DFT results

BrIPb (R3̄m, No. 166), P = 1 GPa by r2SCAN+D3(BJ) → volume 37.0 Å³ per atom
PtTe₂ (Pnnm, No. 58) by DFT (r2SCAN) → volume 26.0 Å³ per atom; vs measured: PtTe2 (P-3m1): volume = 24.43 Å³/atom (diffraction)
Br₆CdSi (R3̄, No. 148) by DFT (PBEsol) → volume 26.3 Å³ per atom
AgScSe₂ (R3̄m, No. 166) by DFT (r2SCAN) → volume 26.4 Å³ per atom
SnSi3 (P-3m1) by DFT (r2SCAN) → volume 23.5 Å³ per atom
Au3As (Pm-3m) by r2SCAN+D3(BJ) → volume 28.8 Å³ per atom
Mg₆S₂SeTe₃ (P1, No. 1) by DFT (PBEsol) → volume 28.1 Å³ per atom
Ag₃PS₄ (I4̄2m, No. 121) by HISS → volume 21.9 Å³ per atom; vs measured: Ag3PS4 (Pmn21): volume = 21.32 Å³/atom (diffraction)